Crystal; Space group; Theory; Result; experiment
Heusler Co2TiSn; -; r2SCAN+D4; heat of formation -0.40 eV/atom; formation enthalpy = -154 kJ/mol (powder, 298 K, high-temperature direct synthesis calorimetry)
monoclinic magnesium thiogallate; C2/c; DFT-PBEsol; static k value 10.1; -